Computed values

Na2Ti2Sb2O (space group #139) | B3LYP | θ_Debye 322 K; vs measured: Debye temperature 209 K (calorimetric, low-temperature heat capacity fit)